DFT results

According to DFT-LDA, MgCu₂SiSe₄ (space group Pmn2₁) (ε = -4.5% along [100], all other strain components zero) has a hole mass (harmonic mean over directions) of 0.366 m_e.

At the DFT (PBE) level, Li₆BiAs (space group P4/mmm) shows a lowest optical phonon at the zone centre (negative if imaginary) of 25.04 cm⁻¹.

According to r2SCAN meta-GGA, aluminum trihydride (space group R-3c) (-1.6% equibiaxial strain in (0001)) has an energy relative to the unstrained cell of 1.222 meV/atom and a mean in-plane stress, positive in tension of -1.198 GPa.

At the PBE+D3(BJ) level, NbW₃S₇Se (space group Pm) shows a volume of 18 Å³ per atom.

At the DFT (PBEsol) level, chromium disilicide (space group P6₄22) shows a shear modulus (Hill average) of 167.4 GPa, a Young's modulus (Hill average) of 397.3 GPa, an energy relative to the P6222 structure of 0.00 meV/atom, a Poisson's ratio (Hill average) of 0.186 and a longitudinal speed of sound in a polycrystal of 9.168 km/s. When CrSi2 (P6422) is measured, the shear modulus is 153.3 GPa (single crystal), the Young's modulus is 347 GPa and the Poisson's ratio is 0.16 (single crystal).

According to vdW-DF-cx, PtAsCu6 (space group Fm-3m) (on the lattice of PdPtCu6) has a density of states at the Fermi level of 0.349 states/eV per atom.

At the PET-OMat-S (machine-learned potential) level, HgPbSTe (space group R3m) shows a formation energy of -0.2 eV per atom.

According to HSE06@PBE, In2GaAlSb4 (space group Pm) (-0.8% biaxial strain in the (100) plane) has a theoretical smallest direct gap of 0.779 eV.